First-principles data

Formula & Symmetry & Case & Method & Average volume per atom [Å3/atom] & experiment \\
\hline
rhombohedral cobalt(II) oxide & R3m & -2% biaxial strain parallel to (0001) & rigid-ion Morse (force field) & 11.7 & unstrained CoO (Fm-3m): volume = 9.68 Å³/atom (diffraction) \\